{"compound": "HfPtS2Se2", "space_group": "No. 10", "method": "HSE03", "calculated direct gap Eg,dir [eV]": 1.371}
{"compound": "BST50", "space_group": "No. 107", "system": "+4.5% uniaxial strain along [100]", "method": "DFT (PBEsol)", "calculated direct gap Eg,dir [eV]": 1.653, "experiment": "BaSrTi2O6 (alloy, Pm-3m): smallest direct gap = 3.96 eV (film, optical transmittance)"}
{"compound": "ZrSi2O6", "space_group": "C222", "system": "at 3 GPa", "method": "HSE06 hybrid DFT", "calculated direct gap Eg,dir [eV]": 7.042}
{"compound": "cubic perovskite barium zirconate", "system": "+0.8% uniaxial strain along [111]", "method": "DFT (PBE)", "calculated direct gap Eg,dir [eV]": 3.414, "experiment": "unstrained BaZrO3 (cubic perovskite, Pm-3m): smallest direct gap = 4.86 eV (UV-visible transmittance)"}
{"compound": "delta-HAlO2", "space_group": "No. 31", "method": "PBE+D3", "calculated direct gap Eg,dir [eV]": 5.957}
{"compound": "GaAl4As4Sb", "space_group": "R3m", "system": "-2.4% biaxial strain in the (0001) plane", "method": "HSEsol", "calculated direct gap Eg,dir [eV]": 0.939}
{"compound": "Hf3S4Se2", "system": "2D form", "method": "HSE06@PBE", "calculated direct gap Eg,dir [eV]": 2.029}
{"compound": "SiGe", "space_group": "No. 187", "method": "GFN1-xTB (tight binding)", "calculated direct gap Eg,dir [eV]": 0.630}
{"compound": "SnGeO4", "space_group": "P2/c", "system": "+2% biaxial strain in the (001) plane", "method": "HSE06@PBE", "calculated direct gap Eg,dir [eV]": 2.598}
{"compound": "Zn2SeS", "space_group": "No. 115", "method": "HSE06 hybrid DFT", "calculated direct gap Eg,dir [eV]": 2.860}
{"compound": "ScInN2", "space_group": "P4/mmm", "method": "PBEsol0", "calculated direct gap Eg,dir [eV]": 2.405}
{"compound": "Sn2ScTaO6", "space_group": "No. 25", "method": "rev-vdW-DF2", "calculated direct gap Eg,dir [eV]": 2.157}
{"compound": "Al2PAs", "space_group": "No. 156", "system": "+0.75% biaxial strain in the (0001) plane", "method": "r2SCAN meta-GGA", "calculated direct gap Eg,dir [eV]": 2.607}
{"compound": "HgZn7S6Se2", "space_group": "No. 8", "method": "DFT-LDA", "calculated direct gap Eg,dir [eV]": 1.189}
{"compound": "BaSrHf2O6", "space_group": "P4/mmm", "system": "-1% uniaxial strain along [110]", "method": "GLLB-SC", "calculated direct gap Eg,dir [eV]": 6.793}
{"compound": "CdHgZn2S4", "space_group": "No. 156", "system": "-2% biaxial strain in the (0001) plane", "method": "HSE06@PBE", "calculated direct gap Eg,dir [eV]": 1.592}
{"compound": "WGeO4", "space_group": "Pnna", "system": "+1% biaxial strain in the (010) plane, other dimensions held", "method": "DFT (PBE)", "calculated direct gap Eg,dir [eV]": 1.591}
{"compound": "Li2ZrWO6", "space_group": "No. 146", "system": "-4.5% biaxial strain in the (0001) plane, other dimensions held", "method": "DFT (PBE)", "calculated direct gap Eg,dir [eV]": 3.353}
{"compound": "wurtzite-derived zinc silicon nitride", "system": "+1.6% biaxial strain in the (010) plane", "method": "HSE06@PBE", "calculated direct gap Eg,dir [eV]": 4.954}
{"compound": "2H-MoTe2", "space_group": "P63/mmc", "system": "at 0.5 GPa", "method": "HSE06@PBE", "calculated direct gap Eg,dir [eV]": 1.473, "experiment": "MoTe2 (P63/mmc) at ambient pressure: smallest direct gap = 1.06 eV (spectroscopic ellipsometry)"}
{"compound": "bismuth scandate", "space_group": "No. 167", "method": "r2SCANh", "calculated direct gap Eg,dir [eV]": 3.031}
{"compound": "InGaPSb", "space_group": "No. 156", "method": "SCAN", "calculated direct gap Eg,dir [eV]": 0.173}
{"compound": "Sr3SnO4", "system": "2D form", "method": "SCAN", "calculated direct gap Eg,dir [eV]": 2.262}
{"compound": "Ge3SiO8", "space_group": "R-3", "system": "+1.6% uniaxial strain along [1-100]", "method": "PBE+D3", "calculated direct gap Eg,dir [eV]": 1.341}